{"formula": "titanium platinum gallium antimonide Ti2Pt2GaSb", "sg": "I-42d", "case": "(110) slab, 10.7 Å thick film", "xc": "TASK", "remark": "doubtful: the gap is so narrow that the bands may be crossed or inverted", "calculated band-gap energy [eV]": 0.08}
{"formula": "Ti6CrGa5 intermetallic", "sg": "Immm", "xc": "SevenNet-0 (machine-learned potential)", "E_f [eV/atom]": -0.45}
{"formula": "TaMo3C4", "sg": "Pm-3m", "xc": "MS-B86bl", "E_f [eV/atom]": 0.01}
{"formula": "LuPtAl intermetallic", "sg": "Pnma", "case": "(010) slab, 8.7 Å thick film", "xc": "HSE06", "work function [eV]": 4.14}
{"formula": "iron gallium germanide FeGaGe", "sg": "Fddd", "case": "(010) slab, 6.4 Å thick film", "xc": "r2SCAN", "calculated band-gap energy [eV]": 0.00}
{"formula": "Hf2Ta2C3", "sg": "R3m", "case": "(11-20) surface, 8.0 Å film", "xc": "r²SCAN+SOC", "N(E) within ~0.2 eV of EF [states/eV per atom]": 0.562}
{"formula": "beta-CoGa", "case": "Sn_Co center, substituted fraction x = 1/16", "xc": "PBEsol+DMFT", "largest long-lived d-shell local moment in the paramagnetic state [μB]": 0.320, "largest instantaneous d-shell moment m_inst [μB]": 1.404}
{"formula": "lead niobium fluoride PbNbF6", "sg": "Fm-3m", "case": "(001) slab, 8.8 Å thick film", "xc": "r²SCAN+SOC", "remark": "doubtful: a missing or small moment may come from starting with too little spin, or none", "N(E) within ~0.2 eV of EF [states/eV per atom]": 0.955}
{"formula": "gadolinium copper oxide GdCuO2", "sg": "R-3m", "xc": "r2SCAN", "c33 [GPa]": 264.4, "c44 [GPa]": 12.52, "maximum site-projected spin moment [μB]": 6.916, "ν_VRH": 0.379}
{"formula": "ZrTiSn2S4Se4", "sg": "P-1", "xc": "PET-OMAD-S (machine-learned potential)", "remark": "doubtful: it includes the strain energy of another functional's geometry", "E_f [eV/atom]": -0.82}
{"formula": "calcium zirconium selenide Ca6ZrSe8", "sg": "Fm-3m", "case": "neutral Zr_Ca center, 30-atom host supercell", "xc": "r2SCAN", "remark": "doubtful: the moment doesn't fit the electron count, so bands are partly filled on this k-mesh", "calculated largest spacing between adjacent energy levels near the Fermi level [eV]": 1.487, "calculated energy separation between the highest filled and lowest empty states [eV]": 0.000}
{"formula": "V3Cr2Ru intermetallic", "sg": "P4/mmm", "xc": "r2SCAN", "average volume per atom [Å^3/atom]": 12.5}
{"formula": "scandium indium sulfide ScIn2S4", "sg": "Imma", "case": "Ga_In center (4-fold site), substituted fraction x = 1/8", "xc": "HSE06", "N(E) within ~0.4 eV of EF [states/eV per atom]": 0.277}
{"formula": "MnFe7", "sg": "I4/mmm", "case": "Cr substituting for Mn, 1 in 4", "xc": "r2SCAN", "remark": "doubtful", "N(E) within ~0.4 eV of EF [states/eV per atom]": 0.540, "spin polarization P close to the Fermi level [%]": -9.99, "net spin magnetization integrated over the cell [μB]": 65.02, "maximum site-projected spin moment [μB]": 2.862}
{"formula": "CrPdAu2 intermetallic", "sg": "P4/mmm", "xc": "r2SCAN", "lattice parameter a [angstrom]": 4.020, "c [angstrom]": 4.006}
{"formula": "ordered TlCl0.6Br0.4", "sg": "C2/m", "case": "O_Cl center (6-fold site), doped with 16.7% oxygen", "xc": "PBEsol+SOC", "net spin magnetization integrated over the cell [μB]": 0.992, "maximum site-projected spin moment [μB]": 0.330, "largest magnitude of the atomic orbital moment μL [μB]": 0.006}
{"formula": "W3Mo2GeSi9", "sg": "Fmm2", "xc": "PBEsol", "N(E) within ~0.4 eV of EF [states/eV per atom]": 0.137}
{"formula": "Y5Ga2Sn", "sg": "Fmmm", "case": "neutral Y vacancy (14-fold site), 32-atom cell", "xc": "r2SCAN", "average displacement of first-nearest-neighbor atoms away from the defect site [angstrom]": -0.029, "largest displacement magnitude among host-lattice atoms [angstrom]": 0.166}
{"formula": "rhodium boride Rh2B", "sg": "Pnnm", "xc": "PBEsol", "N(E) within ~0.2 eV of EF [states/eV per atom]": 0.867, "G_Hill [GPa]": 69.11, "polycrystalline Young's modulus (Hill) [GPa]": 190.7, "ν_VRH": 0.379, "vL (polycrystal) [km s⁻¹]": 5.901, "polycrystalline transverse sound velocity [km s⁻¹]": 2.602}
{"formula": "Ta5W4Pt", "sg": "P4/mmm", "case": "(101) surface, 12.7 Å film", "xc": "LDA", "remark": "doubtful: it includes the strain energy of another functional's geometry", "specific surface energy [J/m²]": 3.79}
{"formula": "HfZr2Rh2NiAl3", "sg": "Amm2", "xc": "PBEsol", "average volume per atom [Å^3/atom]": 16.3}
{"formula": "PtSnNb2S8", "sg": "Pm", "case": "sheet, 1 layer", "xc": "mBEEF", "N(E) within ~0.2 eV of EF [states/eV per atom]": 0.334}
{"formula": "L12 VNi3", "xc": "LDA", "net magnetic moment μ [μB per atom]": 0.27}
{"formula": "VW5Mo6 intermetallic", "sg": "Immm", "case": "(001) slab, 13.3 Å thick film", "xc": "PET-OMAD-S (machine-learned potential)", "specific surface energy [J/m²]": 3.23}
{"formula": "GeBi2Te4", "sg": "R-3m", "case": "Nb substituting for Bi, 1 in 8", "xc": "BEEF-vdW", "substitution energy E_sub [eV]": 0.69}
{"formula": "SbTe", "sg": "P-3m1", "case": "P_Sb center (site 2 of 3), substituted fraction x = 1/24", "xc": "HSE06", "remark": "doubtful: it includes the strain energy of another functional's geometry", "substitution energy E_sub [eV]": 0.94}
{"formula": "Tl2PtCl4Br2", "sg": "I4/mmm", "case": "(101) slab, 5.7 Å thick film", "xc": "HSE06", "electron affinity [eV]": 4.55}
{"formula": "strontium lead vanadium oxide SrPb2V2O8", "sg": "R-3m", "xc": "PBEsol", "mh* (harmonic average over directions) [m_e]": 1.050}
{"formula": "KAgSe", "sg": "P4/nmm", "expt.": "a = 4.52, c = 7.59 Å (PbFCl type, X-ray diffraction), density = 4.84 g/cm³ (PbFCl type, X-ray density, X-ray diffraction)", "xc": "HSE06", "lattice parameter a [angstrom]": 4.544, "c [angstrom]": 7.694, "mass per unit volume [g/cm³]": 4.724, "mean nearest-neighbor separation [angstrom]": 2.990, "minimum interatomic distance [angstrom]": 2.809}
{"formula": "rock salt indium monotelluride", "expt.": "a = 6.177 Å (298 K)", "xc": "r2SCAN", "lattice parameter a [angstrom]": 6.238}
{"formula": "magnesium lanthanum niobium oxide MgLa2NbO6", "sg": "R-3", "case": "N_O center, substituted fraction x = 1/18", "xc": "HSE03+SOC", "N(E) within ~0.4 eV of EF [states/eV per atom]": 0.118}
{"formula": "KInTe2", "sg": "I4/mcm", "case": "(100) surface, 17.1 Å film", "xc": "HISS+SOC", "electron affinity [eV]": 3.82}